Calculated properties

Ge3Si3P8 (P-6, hexagonal) by DFT-LDA (remark: doubtful: it includes the strain energy of another functional's geometry) => ΔEf 0.18 eV/atom
Pb8Se7Te (C2/m, monoclinic) by r2SCAN meta-GGA => ΔEf -0.65 eV/atom
Al3YSc2O9 (Cmmm, orthorhombic) by MACE-MPA-0 (machine-learned potential) => ΔEf -3.12 eV/atom
Mo2Ti3N5 (Immm) by DFT (PBEsol) => ΔEf -1.32 eV/atom
Ba3Ti2O7 (Fmm2) by DFT (PBEsol) => ΔEf -3.19 eV/atom
BiScO2Te (I4mm, tetragonal) by DFT (PBE) => ΔEf -1.79 eV/atom
spinel cadmium aluminum oxide by SevenNet-0 (machine-learned potential) => ΔEf -2.46 eV/atom [expt.: formation enthalpy = -1917 kJ/mol (298 K, Kubaschewski's thermochemical tables)]
VBiSe4 (P2/m, monoclinic) by PBE+D3(BJ) => ΔEf -0.38 eV/atom